compound & space group & system & lab value & method & cell volume per atom [Å3/atom] \\
\hline
SnHfSiO6 & P2 & +2% biaxial strain in the (001) plane & - & MACE-MPA-0 (machine-learned potential) & 20.6 \\
ZnTiIr₂ & No. 225 & - & - & r²SCAN+SOC & 14.1 \\
Co2GeS2Se & P21 & - & - & GGA-PBEsol & 14.0 \\
LaYS₃ & No. 156 & +0.5% uniaxial strain along [11-20] & - & GGA-PBEsol & 24.0 \\
ordered In₀.₅Ga₀.₅S & No. 160 & -1% biaxial strain in the (0001) plane & - & MACE-MPA-0+D3(BJ) (machine-learned potential) & 23.8 \\
ordered W₀.₅Mo₀.₅Te₂ & No. 11 & -1.2% uniaxial strain along [010] & - & r²SCAN+D3(BJ) & 25.9 \\
NiAg2Hg & C2/m & -0.8% biaxial strain in the (100) plane & - & GGA-PBE & 16.9 \\
SnO₂ & No. 227 & - & SnO2 (P42/mnm): volume = 11.91 Å³/atom (diffraction) & MACE-MPA-0+D3(BJ) (machine-learned potential) & 29.8 \\